Q: What does HSE06 give for CdSb2O6 (P-31m)?
A: The theoretical E_gap is 3.6 eV.
As measured, it has a band gap of 3.48 eV (powder, diffuse reflectance).

Task: estimate the HSE06 result for wurtz-stannite AgCd2GaS4.
Answer: theoretical E_gap 2.2 eV
When it is measured, the band gap is 2.15 eV (300 K).

Task: estimate the HSE06 result for TbScO3 (No. 148) (remark: 4f levels left out).
Answer: theoretical E_gap 6.1 eV
Experimentally, TbScO3 (Pnma) has an optical gap of 5.61 eV (extrapolated as a direct edge, at an unstated temperature, by spectroscopic ellipsometry, on a film).

Q: What does HSE06 give for IrTeBr (F-43m)?
A: The theoretical E_gap is 1.6 eV.

Task: estimate the PBE0 result for ordered CsMg0.5Cd0.5H3 (No. 225).
Answer: theoretical E_gap 1.9 eV

Task: estimate the HSE06 result for RbBiCd2Se4 (No. 164).
Answer: theoretical E_gap 1.5 eV

Q: What does r2SCAN give for NaTa2Se6 (No. 12)?
A: The theoretical E_gap is 0.0 eV.

Task: estimate the HSE06 result for HfPtSn (No. 216).
Answer: theoretical E_gap 1.2 eV

Task: estimate the r2SCAN+rVV10 result for Fr2TaOF5 (No. 36).
Answer: theoretical E_gap 5.5 eV

Task: estimate the r2SCAN+rVV10 result for PbO (No. 62).
Answer: theoretical E_gap 2.0 eV
Experiment gives PbO (litharge (α, tetragonal), P4/nmm) a band gap of 1.9 eV.

Task: estimate the DD-r2SCANH result for MgB4O7 (No. 31).
Answer: theoretical E_gap 9.3 eV

Q: What does r2SCAN give for Li8O(BO3)2 (P-1)?
A: The theoretical E_gap is 5.2 eV.